DFT results

Task: estimate the DFT (r2SCAN) result for Nb3Ni [Pm-3n].
Answer: mean atomic volume 16 A^3/atom

Q: What does r²SCAN+rVV10 give for PtBr4 [#14]?
A: The mean atomic volume is 28 A^3/atom.

Task: estimate the DFT (PBE) result for MgTeO3 [#14].
Answer: mean atomic volume 15 A^3/atom

Q: What does DFT (r2SCAN) give for KF [#225]?
A: The mean atomic volume is 19 A^3/atom.
Experiment gives it a volume of 19.11 Å³/atom (diffraction).